Computed values

| compound | space group | theory | result | lab value |
|---|---|---|---|---|
| trigonal RbTaO2(OH)2 | P31m, no. 157 | PBEsol | D_calc 5.78 g/cm³ | - |
| orthorhombic VRhSi | Pnma, no. 62 | r2SCAN | magnetic moment 0.00 μB per atom | - |
| trigonal Li5NiCuSi2 | P3m1, no. 156 | r2SCAN | E_f -0.26 eV per atom | - |
| antiperovskite La3InN | Pm-3m | PBEsol, at 300 K with vibrations | vibrationally corrected PBEsol equilibrium volume at 300 K 26.20 Å^3/atom | volume 26.96 Å³/atom (diffraction) |